First-principles data

When a nanosheet of Nb2S3Se is calculated with DFT (PBEsol), the density of states within about 0.2 eV of the Fermi level is 0.844 states/eV per atom.
When AlCu2Pt (space group R-3m, #166) is calculated with PET-OMat-S (machine-learned potential), the volume is 13.3 Å³ per atom.
When LuSbAs (space group C2, #5) (under uniaxial strain of -3% in the [010] direction) is calculated with DFT (PBEsol), the theoretical band gap is 0.00 eV.
We ran r2SCAN meta-GGA on Ta2NbW3 (space group Cmmm) (-2% biaxial strain in the (001) plane) and found that its density of states within about 0.2 eV of the Fermi level is 0.696 states/eV per atom, its energy relative to the unstrained cell is 12.50 meV/atom and its mean in-plane stress, positive in tension is -6.278 GPa.
When Al8Cu3Ir (space group C222, #21) (+2% biaxial strain parallel to (001)) is calculated with DFT (PBE), the density of states within about 0.4 eV of the Fermi level is 0.412 states/eV per atom and the mean in-plane stress, positive in tension is 3.214 GPa.
We ran DFT (PBE) on AlGa2ScN4 (space group P3m1, #156) (+3.6% biaxial strain in (0001), no Poisson relaxation) and found that its hole mass (harmonic mean over directions) is 2.248 m_e, its energy relative to the unstrained cell is 35.29 meV/atom and its mean in-plane stress, positive in tension is 12.03 GPa.
When β-CsCl is calculated with rSCAN, the volume is 42.8 Å³ per atom. In experiments on it, the volume is 43.24 Å³/atom (diffraction).
When FeMgSrH6 (space group F-43m, #216) (using the BaMgFeH6 cell parameters) is calculated with DFT (PBEsol) (remark: doubtful), the lowest optical phonon at the zone centre (negative if imaginary) is 74.24 cm⁻¹.
When ZnSiO3 (space group C2/m, #12) (uniaxially strained by -2.25% along [010], zero transverse strain) is calculated with DFT (PBEsol), the mean distance to the nearest neighbour is 1.761 Å, the shortest distance from Zn to its first shell of neighbours is 1.889 Å and the longest distance from Zn to its first shell of neighbours is 1.990 Å.
We ran HSE06@PBE on SnZrHf2O8 (space group Amm2, #38) and found that its theoretical smallest direct gap is 4.604 eV.
We ran DFT-LDA on ZrSiC2 (space group Cm, #8) and found that its energy of formation is -0.12 eV per atom.
We ran PBE+D3 on Li2N2S3O3 (space group C2) (-1% uniaxial strain along [100]) (remark: doubtful: the gap is so narrow that the bands may be inverted) and found that its hole mass (harmonic mean over directions) is 1.765 m_e.
We ran CHGNet 0.3.0 (machine-learned potential) on Mg3Cd (space group Pm-3m) and found that its lowest optical phonon at the zone centre (negative if imaginary) is 49.71 cm⁻¹.
When alpha-Ta2C (space group P-3m1) is calculated with AM05, the density of states within about 0.2 eV of the Fermi level is 0.234 states/eV per atom and the mean Fermi velocity is 4.398 10⁵ m/s.
We ran GFN1-xTB (tight binding) on omega-Ti and found that its volume is 18.3 Å³ per atom. As measured, Ti (P63/mmc) has a volume of 17.66 Å³/atom (diffraction).
When InGaAl8As10 (space group Cm) (-2% biaxial strain in the (100) plane) is calculated with DFT (PBE), the mean electron mass is 0.34 electron masses.
We ran DFT (PBEsol) on Bi3LaO8 (space group Cm, #8) (+4.5% biaxial strain in (100), no Poisson relaxation) and found that its hole mass (harmonic mean over directions) is 2.675 m_e, its energy relative to the unstrained cell is 35.58 meV/atom and its mean in-plane stress, positive in tension is 7.522 GPa.
We ran DFT (PBEsol) on Rb2Zn3GeAs4 (space group C222) and found that its lattice constant a is 5.756 Å, its lattice constant b is 14.56 Å, its lattice constant c is 5.748 Å, its density is 5.099 g/cm³, its mean distance to the nearest neighbour is 2.728 Å and its shortest distance from Zn to its first shell of neighbours is 2.546 Å.
We ran DFT (PBEsol) on hexagonal YAlO3 (space group P63/mmc) and found that its energy of formation is -3.36 eV per atom. Experimentally, YAlO3 (perovskite, Pnma) has a formation enthalpy of -1813.4 kJ/mol (298 K).
We ran DFT (PBEsol) on Al2Mo3Nb3 (space group R32, #155) (+2% biaxial strain in (0001), no Poisson relaxation) and found that its mean distance to the nearest neighbour is 2.616 Å, its shortest distance from Mo to its first shell of neighbours is 2.549 Å and its longest distance from Mo to its first shell of neighbours is 3.172 Å.
We ran r2SCAN meta-GGA on SnNb3 (space group Pm-3m, #221) (under 1.5 GPa pressure) and found that its volume is 18.5 Å³ per atom. Experiment gives SnNb3 (Pm-3n) at ambient pressure a volume of 18.33 Å³/atom (diffraction).
We ran DFT (PBEsol) on MoW3O12 (space group Pmm2, #25) (under uniaxial strain of -1.5% in the [001] direction) and found that its lattice constant a is 5.334 Å, its lattice constant b is 10.67 Å, its lattice constant c is 3.878 Å, its density is 6.314 g/cm³, its mean distance to the nearest neighbour is 1.830 Å and its shortest distance from Mo to its first shell of neighbours is 1.722 Å.
When NbSiC2 (space group P3m1, #156) is calculated with PET-MAD-S 1.6 (machine-learned potential), the energy of formation is 0.01 eV per atom.
We ran DFT (PBE) on cubic perovskite GeTiO3 and found that its lattice constant a is 3.882 Å, its density is 4.781 g/cm³ and its mean distance to the nearest neighbour is 2.102 Å.
We ran PET-OMat-S (machine-learned potential) on Ni2CoFe2 (space group I4mm, #107) and found that its lowest optical phonon at the zone centre (negative if imaginary) is 157.9 cm⁻¹.
When TaP4 (space group P4/mmm, #123) is calculated with MACE-MPA-0 (machine-learned potential), the shear modulus (Hill average) is 68.52 GPa, the Young's modulus (Hill average) is 173.3 GPa, the highest zone-centre vibration of the computed cell is 440.8 cm⁻¹, the Poisson's ratio (Hill average) is 0.265, the longitudinal speed of sound in a polycrystal is 5.952 km/s and the transverse speed of sound in a polycrystal is 3.368 km/s.
We ran PBEsol+D3(BJ) on CuLiAg2Lu4S8 (space group Cm, #8) (-0.75% biaxial strain parallel to (001)) and found that its hole mass (harmonic mean over directions) is 0.482 m_e.
We ran rev-vdW-DF2 on Co7Sc4Ge6 (space group Im-3m, #229) (uniaxially strained by +1.6% along [111], zero transverse strain) and found that its density of states within about 0.4 eV of the Fermi level is 0.589 states/eV per atom.
When zinc-blende AlP is calculated with DFT (PBE), the energy of formation is -0.64 eV per atom. Experiment gives it a formation enthalpy of -166.5 kJ/mol (single crystal, 298 K).
We ran DFT (PBE) on In2GaAl3P2N4 (space group P1) (+1.2% biaxial strain in the (001) plane) and found that its lattice constant a is 5.731 Å, its lattice constant b is 6.107 Å, its lattice constant c is 6.066 Å, its density is 4.478 g/cm³, its mean distance to the nearest neighbour is 2.058 Å and its shortest distance from Ga to its first shell of neighbours is 1.963 Å.
When fluorite-type Sn2Pt is calculated with DFT (PBEsol), the bulk modulus is 107 GPa.
We ran DFT (PBE) on SnGe2Se3 (space group Cm, #8) and found that its theoretical band gap is 0.35 eV.